Computed values

| Formula | Symmetry | System | Method | Result | experimental value |
|---|---|---|---|---|---|
| Mn2Si3O8 | P2221 | - | r2SCAN | E_form -2.66 eV per atom | - |
| Ti2SeS2 | Cc, no. 9 | - | r2SCAN+rVV10 | E_form -1.58 eV per atom | - |
| Zn3GdO4 | P2_1/m, no. 11 | - | r2SCAN | E_form -2.11 eV per atom | - |
| VYI5 | P-1, no. 2 | - | r2SCAN+U+rVV10 | volume 37.9 A^3/atom | - |
| Sc2SrO2 | I4/mmm, no. 139 | - | r2SCAN | volume 21.5 A^3/atom | - |
| TiPtO4 | Cmmm, no. 65 | - | r2SCANh | volume 10.6 A^3/atom | - |
| Co2Na2K4O5 | P4_2/mnm, no. 136 | - | r2SCAN+U | E_form -1.33 eV per atom | - |
| Mn3SiO8 | C2/m, no. 12 | - | r2SCAN | B_0 267 GPa | - |
| GaBe2Cu2Co2Mn | P4/mmm, no. 123 | - | r2SCAN | B_0 148 GPa | - |
| BiGeTe | P-3m1 | - | vdW-DF3-opt2 | density 7.41 g/cm^3; formation energy ΔE_cp relative to the most competing phases 115 meV/atom; N(E_F) 0.09 per eV per atom | - |
| Zn7Fe2O10 | R3m | - | r2SCANh | highest magnetic moment on any atom 4.07 μ_B; μ_0M_s 0.00 T; energy advantage of parallel spin alignment over the best alternative arrangement -144 meV per magnetic atom | - |
| Cr5Po2Te6 | P-3m1 | - | r2SCAN | volume 26.4 A^3/atom | - |
| Ti2CoTe5 | Cmcm, no. 63 | - | r2SCAN+rVV10 | theoretical band-gap energy 0.00 eV | - |
| In2O3 | P-4m2, no. 115 | - | r2SCAN+U | E_form -1.55 eV per atom | In2O3 (Ia-3): formation enthalpy -925.8 kJ/mol (298 K, Kubaschewski thermochemical tables) |
| VNb2N3 | P6_3/mmc, no. 194 | double counting: following, bands: r2scan, kelvin: 600 | r2SCAN+DMFT at 600 K, paramagnetic | E_g (DMFT, paramagnetic) 0.0 eV; largest long-lived local moment along one axis in paramagnetic DMFT 1.38 μ_B; largest instantaneous local magnetic moment along one axis from DMFT 2.10 μ_B | - |
| Al3NTe3 | Cm | - | r2SCAN+rVV10 | E_form -0.75 eV per atom | - |
| Ga9Mn12Nb4Zr2C9 | C2/m, no. 12 | - | r2SCAN | shear modulus G 102 GPa; Young's modulus 244 GPa | - |
| MoMn2F7 | Cc, no. 9 | - | r2SCAN+U | net magnetization 0.00 Bohr magnetons per atom | - |
| Mg2NiO3 | P-3m1 | - | r2SCAN+U | B_0 181 GPa | - |
| Sr6O14 | C2/m, no. 12 | - | r2SCAN | highest magnetic moment on any atom 0.55 μ_B; μ_0M_s 0.00 T; energy advantage of parallel spin alignment over the best alternative arrangement -2 meV per magnetic atom | - |
| BiGeSe4 | C2/m, no. 12 | - | r2SCAN+rVV10 | net magnetization 0.00 Bohr magnetons per atom | - |
| AlCu5O3S | P-3m1, no. 164 | - | r2SCAN+rVV10 | density 5.63 g/cm^3; formation energy ΔE_cp relative to the most competing phases 124 meV/atom; cohesion energy 4.66 eV per atom | - |
| Te2Se2O3 | P-62c, no. 190 | - | r2SCAN+rVV10 | E_form -0.54 eV per atom | - |
| AlSc2Cu5F24 | P2/m, no. 10 | - | r2SCAN+U | density 2.84 g/cm^3; formation energy ΔE_cp relative to the most competing phases 33 meV/atom | - |
| MoPtO5 | P2_1/c, no. 14 | - | r2SCAN+rVV10 | theoretical band-gap energy 0.70 eV | - |
| CuPdC | P1, no. 1 | - | r2SCAN | E_form -0.04 eV per atom | - |
| Sn3InMgLiCs2 | C2/m, no. 12 | - | r2SCAN | volume 39.5 A^3/atom | - |
| Cr4Al | R-3m | - | r2SCAN | volume 13.2 A^3/atom | - |
| Al2Ge | Pmma, no. 51 | - | r2SCAN | E_form 0.02 eV per atom | - |
| TiCo3S5 | C2/m, no. 12 | - | r2SCAN+rVV10 | highest magnetic moment on any atom 1.83 μ_B; μ_0M_s 0.00 T; abs((N_↑ − N_↓)/(N_↑ + N_↓)) at E_F 0.00 %; energy advantage of parallel spin alignment over the best alternative arrangement -40 meV per magnetic atom | - |
| AlScCa3Sb4 | Pbam, no. 55 | - | r2SCAN | net magnetization 0.00 Bohr magnetons per atom | - |
| OsCr2KO6 | P6_322, no. 182 | - | r2SCAN | magnetic polarization (J = μ_0M) from r2SCAN 0.00 T | - |